First-principles data

GW (G0W0@PBEsol) predicts that Tl at the In position (Tl<sub>In</sub>) (site 2 of 2) in CsYIn<sub>2</sub>Cl<sub>6</sub> [R3, No. 146] (1-in-6 replacement) has a calculated maximum gap around the Fermi energy of 5.095 eV and a calculated HOMO-LUMO energy gap ΔE<sub>HL</sub> of 5.095 eV.

HSE gives a neutral O vacancy (V<sub>O</sub>) (site 1 of 6) in MgSc<sub>6</sub>HfO<sub>12</sub> [C2, No. 5] (40-atom host supercell) a calculated maximum gap around the Fermi energy of 3.359 eV and a calculated HOMO-LUMO energy gap ΔE<sub>HL</sub> of 2.142 eV.

GGA-PBEsol gives a neutral Mg-on-Ga antisite in Mg2Ga3AlO8 [R3m] (28-atom cell) a calculated maximum gap around the Fermi energy of 3.314 eV and a calculated HOMO-LUMO energy gap ΔE<sub>HL</sub> of 0.000 eV.

r²SCAN predicts that Ga substituting for Cd in CsGdCdSe3 [Cmcm] (1 in 6) has a calculated maximum gap around the Fermi energy of 2.291 eV and a calculated HOMO-LUMO energy gap ΔE<sub>HL</sub> of 0.000 eV. As measured, undoped CsGdCdSe3 (Cmcm) has a band gap of 2.54 eV (single crystal, (001) face).

HSE06+D3(BJ) predicts that Nb<sub>2</sub>Se<sub>9</sub> [C2/c, No. 15] has a calculated maximum gap around the Fermi energy of 1.423 eV and a calculated HOMO-LUMO energy gap ΔE<sub>HL</sub> of 1.423 eV.

r²SCAN gives neutral H at an interstitial site (H<sub>i</sub>) in cubic diamond (C) (54-atom host supercell) a calculated maximum gap around the Fermi energy of 0.719 eV and a calculated HOMO-LUMO energy gap ΔE<sub>HL</sub> of 0.257 eV. Experimentally, undoped C (diamond, Fd-3m) has a band gap of 5.4 eV (300 K).

r²SCAN gives Bi at the Mn position (Bi<sub>Mn</sub>) (8-fold site) in La<sub>3</sub>Mn<sub>2</sub>Sb<sub>3</sub>O<sub>14</sub> [R-3m, No. 166] (1-in-4 replacement) (remark: doubtful: the moment doesn't fit the electron count, so bands are partly filled on this k-mesh) a calculated maximum gap around the Fermi energy of 0.764 eV and a calculated HOMO-LUMO energy gap ΔE<sub>HL</sub> of 0.000 eV.

GGA-PBEsol predicts that a neutral Mg-on-Zn antisite (Mg<sub>Zn</sub>) in MgCdZn<sub>2</sub>O<sub>4</sub> [P-42m, No. 111] (32-atom host supercell) has a calculated maximum gap around the Fermi energy of 0.891 eV and a calculated HOMO-LUMO energy gap ΔE<sub>HL</sub> of 0.891 eV.

HSE predicts that Zn at the Ga position (Zn<sub>Ga</sub>) in Ga<sub>2</sub>Al<sub>2</sub>AsSb<sub>3</sub> [P-4m2, No. 115] (1-in-8 replacement) has a calculated maximum gap around the Fermi energy of 0.968 eV and a calculated HOMO-LUMO energy gap ΔE<sub>HL</sub> of 0.000 eV.

r2SCAN50 gives Sc at the Ag position (Sc<sub>Ag</sub>) in chalcopyrite AgAlS<sub>2</sub> [I-42d, No. 122] (1-in-8 replacement) (remark: doubtful: the moment doesn't fit the electron count, so bands are partly filled on this k-mesh) a calculated maximum gap around the Fermi energy of 2.433 eV, a calculated HOMO-LUMO energy gap ΔE<sub>HL</sub> of 0.000 eV, a cell spin magnetic moment of 1.75 μB and a maximum spin magnetic moment on a single atom of 0.883 μB. Experiment gives undoped AgAlS2 (I-42d) a band gap of 3.13 eV (single crystal, room-temperature gap).

HSE predicts that Sn at the In position (Sn<sub>In</sub>) in InAsO<sub>4</sub> [Cmcm, No. 63] (1-in-8 replacement) has a calculated maximum gap around the Fermi energy of 3.075 eV and a calculated HOMO-LUMO energy gap ΔE<sub>HL</sub> of 0.000 eV.

HSE predicts that a neutral Ga vacancy (V<sub>Ga</sub>) (4-fold site) in In<sub>2</sub>Ga<sub>4</sub>N<sub>5</sub>As [P3, No. 143] (36-atom host supercell) (remark: doubtful) has a calculated maximum gap around the Fermi energy of 0.672 eV.